DFT results

the V-Fe-Ga compound V₉Fe₃Ga₄ in Pm, #6 was studied in PBE, where its ΔE_f equals -0.22 eV/atom.

Within PBEsol, GeSi₂O₆ in C2, #5 (+0.8% isotropic strain within the (100) plane) is found to have a cell volume per atom of 13.2 Å3/atom.

Within LDA, the Cd-Pb-Bi compound CdPbBi₂ in P-4m2, #115 is found to have a ΔE_f of 0.08 eV/atom.

Si₃GeO₈ in C2, #5 (applied [010]–[001] shear of +2.25%) was studied in PET-OMat-S+D3(BJ) (machine-learned potential), where its strain energy equals 1.327 meV per atom and its shear stress equals 1.332 GPa.

Within PBE, the titanium nickel silicide TiNiSi₂ in P4/mmm, #123 (+3% isotropic strain within the (001) plane) is found to have a D(E) averaged from about 0.2 eV below to about 0.2 eV above E_F of 0.478 states/eV per atom, a strain energy of 17.15 meV per atom and an average in-plane stress (tensile positive) of 6.869 GPa.

Within PBE, K5Cl4I in P4/mmm is found to have a ΔE_f of -1.78 eV/atom.

the gallium aluminum nitride GaAl₃N₄ in Cm, #8 (-1.5% isotropic strain within the (001) plane) was studied in HSE06@PBE, where its theoretical direct gap E_g,dir equals 5.000 eV. Measurements on Al0.75Ga0.25N (alloy, wurtzite, P63mc) find a band gap of 5.25 eV (film, 300 K, deep-UV photoluminescence).

Al2AsP in P3m1 was studied in PET-OMat-S (machine-learned potential), where its lowest zone-center optical phonon frequency (negative if imaginary) equals 86.38 cm^-1.

Within PBEsol, a 2D form of platinum selenide PtSe₂ is found to have a theoretical E_g of 1.38 eV.

3R-MoSSe was studied in rev-vdW-DF2, where its theoretical E_g equals 0.78 eV. Experimentally, MoSSe (P3m1) has a band gap of 1.96 eV (film, 1 layer, 13 K, scanning tunnelling spectroscopy).

the Hf-Cu compound Hf₃Cu in Pm-3m, #221 was studied in r²SCAN (remark: doubtful), where its cell volume per atom equals 19.2 Å3/atom.

Within PBEsol, the palladium tin silicide Pd₂SnSi in Pmn2₁, #31 is found to have a ΔE_f of -0.59 eV/atom.